Simulation summary

Calculations on La2Al2SeS3 in No. 6 with DFT (PBEsol) yield a volume of 21 Å³/atom. With r2SCAN+D3(BJ)-ATM, we obtain for Ti3Ir2CuGaAl2 in No. 38 a volume of 15 Å³/atom. Calculations on CaSnS2 in No. 123 ((001) biaxial strain, ε = +1.5%) with optB88-vdW yield a volume of 25 Å³/atom. With r2SCAN meta-GGA, we obtain for Sc3RhZn2 in No. 123 a volume of 18 Å³/atom. Calculations on Sc2Li in P21/m with r2SCAN+D3(BJ) yield a volume of 22 Å³/atom. Calculations on Ca2LaNbO6 in No. 146 ((0001) biaxial strain, ε = -1%) with r2SCAN meta-GGA yield a volume of 14 Å³/atom. In experiments on Sn (I41/amd), the volume is 27.05 Å³/atom (diffraction). Calculations on hexagonal diamond Sn with DFT (PBEsol) yield a volume of 35 Å³/atom. Calculations on Ag2Cu3 in No. 12 with DFT (PBEsol) yield a volume of 14 Å³/atom. With DFT-LDA, we obtain for NaLiGa2Se4 in No. 82 a volume of 24 Å³/atom. With DFT (PBEsol), we obtain for In2Ga3As2Sb3 in No. 160 ((10-10) biaxial strain, ε = -0.5%) a volume of 28 Å³/atom. Calculations on CsLiTeCl6 in No. 149 (at a pressure of 8 GPa) with r2SCAN meta-GGA yield a volume of 25 Å³/atom. Calculations on SrAu4Sb in No. 216 with optB88-vdW yield a volume of 22 Å³/atom.